Calculated properties

Al7P2As5 [R3m], Sn substituting for Al (site 1 of 7), 1 in 21 by r²SCAN => lattice constant a 3.994 Å, c lattice constant 68.34 Å, mean distance between the dopant and its 4 nearest neighbours 2.631 Å, ΔV_atom/V_atom 1.447 %
Mo2WNbSe8 [P3m1] by PBE+D3(BJ) => lattice constant a 3.314 Å, c lattice constant 25.34 Å
CdPb4Te5 [I4/m] by r²SCAN => lattice constant a 10.17 Å, c lattice constant 6.485 Å, mass density 7.819 g/cm^3, mean nearest-neighbour (NN) spacing 3.129 Å, min. internuclear distance 3.063 Å
ordered W0.5Mo0.5SeTe [P3m1], Bi_Te (site 3 of 4), on 1 of 12 sublattice sites by rev-vdW-DF2 => lattice constant a 3.413 Å, c lattice constant 27.23 Å, mean distance between the dopant and its 3 nearest neighbours 2.903 Å, ΔV_atom/V_atom 0.060 %
MoW2S4Se2, Sb_Se (next to 2 Mo and 1 W) in a sheet, on 1 of 6 sublattice sites by GGA-PBEsol => lattice constant a 3.185 Å, unit cell dimension b 16.54 Å, thickness d from the bottommost to the topmost atom 3.658 Å, mean distance between the dopant and its 3 nearest neighbours 2.774 Å, areal strain based on area per atom -0.058 %
AuYGe [P63mc] by GGA-PBE => lattice constant a 4.472 Å, c lattice constant 7.357 Å, mass density 9.346 g/cm^3, mean nearest-neighbour (NN) spacing 2.764 Å, min. internuclear distance 2.648 Å [observed: a = 4.41, c = 7.309 Å (diffraction)]
Sn2KCl5 [Fmmm], Cs_K, on 1 of 4 sublattice sites by r²SCAN => lattice constant a 11.42 Å, unit cell dimension b 11.42 Å, c lattice constant 14.34 Å, mean distance between the dopant and its 10 nearest neighbours 3.544 Å, ΔV_atom/V_atom 3.185 %
SnTiTe4 [P3m1], vanadium-on-titanium substitution, on 1 of 4 sublattice sites by PBE+D3(BJ) => lattice constant a 3.918 Å, c lattice constant 12.77 Å, mean distance between the dopant and its 6 nearest neighbours 2.761 Å, ΔV_atom/V_atom -0.746 %